Simulation summary

crystal & symmetry & functional & result & experiment \\
\hline
SnSi$_{6}$C & P-42m, #111 & MS2 & formation energy from the elements 0.34 eV/atom & - \\
TiS & P-6m2, #187 & MACE-MPA-0 (machine-learned potential) & average volume per atom 15.0 Å^3/atom & TiS (R-3m): volume = 14.86 Å³/atom (diffraction) \\